Simulation summary

We ran r²SCAN on MgIn₂SnAs₄ (space group I4̄2m) (+0.5% equibiaxial strain in (001)) and found that its atomic volume is 28.2 A^3/atom. When CsRbSe (space group F4̄3m) is calculated with r²SCAN, the atomic volume is 47.1 A^3/atom. When Ir2NiCoAl4 (space group Cmmm) is calculated with r²SCAN, the atomic volume is 12.5 A^3/atom. When Mg₂Y (space group P6/mmm) is calculated with r²SCAN, the atomic volume is 26.4 A^3/atom. In experiments on Mg2Y (P63/mmc), the volume is 25.47 Å³/atom (diffraction). We ran LDA on ZnSnBi₂ (space group I4̄2d) (-0.75% uniaxial strain parallel to [001]) and found that its atomic volume is 32.7 A^3/atom. We ran GGA-PBEsol on BaZn₂Sn₃ (space group P6/mmm) and found that its atomic volume is 25.9 A^3/atom. We ran GGA-PBEsol on NiAs-type TiAs (at a pressure of 6 GPa) and found that its atomic volume is 16.4 A^3/atom. When Ti₃In (space group I4/mmm) (-1% uniaxial strain parallel to [001]) is calculated with HSE06, the atomic volume is 17.8 A^3/atom. We ran GGA-PBEsol on TiPtGe (space group P6₃mc) and found that its atomic volume is 15.8 A^3/atom. We ran GGA-PBEsol on Pd₂AuCu₂ (space group C2/m) and found that its atomic volume is 13.9 A^3/atom. We ran vdW-DF2 on Sc₂Ni₂Si (space group Immm) and found that its atomic volume is 16.3 A^3/atom. When ZrRu₃B (space group Pm3̄m) is calculated with HISS+SOC, the atomic volume is 13.5 A^3/atom. We ran PET-OMat-S (machine-learned potential) on B20 RuGe (space group P2₁3) (+1.5% equibiaxial strain in (111)) and found that its atomic volume is 14.9 A^3/atom. We ran rev-vdW-DF2 on SrCaI₄ (space group P2/m) (+1% equibiaxial strain in (100)) and found that its atomic volume is 43.5 A^3/atom. When Au₂ZnIn₂Se₄S (space group Cm) is calculated with r²SCAN (remark: doubtful: this method may have relaxed the cell to another structure than the given one), the atomic volume is 26.0 A^3/atom. When Mg₄IrCu (space group I422) (at a pressure of 2.5 GPa) is calculated with HSE06, the atomic volume is 17.6 A^3/atom. We ran r²SCAN on In₂Al₂N₃As (space group P4̄m2) and found that its atomic volume is 15.4 A^3/atom. We ran GGA-PBEsol on IrRe3 (space group Pm-3m) and found that its atomic volume is 14.4 A^3/atom. We ran rMS-RPBEl on Ta₃Cr (space group Pm3̄n) and found that its atomic volume is 16.8 A^3/atom. We ran optB88-vdW on Pb₃Sn₂S₄Se (space group R3m) (+1.6% equibiaxial strain in (0001)) and found that its atomic volume is 27.0 A^3/atom. When Zn4Pt2GaSi (space group P-6m2) is calculated with r2SCAN-L, the atomic volume is 15.6 A^3/atom. When Cr₄AlInB₄ (space group C2/m) is calculated with r²SCAN, the atomic volume is 10.0 A^3/atom. We ran PET-OMAD-S (machine-learned potential) on MgAuP (space group P4/nmm) and found that its atomic volume is 17.6 A^3/atom. When NiPtAl₂ (space group P4/mmm) (-0.8% uniaxial strain parallel to [001]) is calculated with GAM, the atomic volume is 13.5 A^3/atom.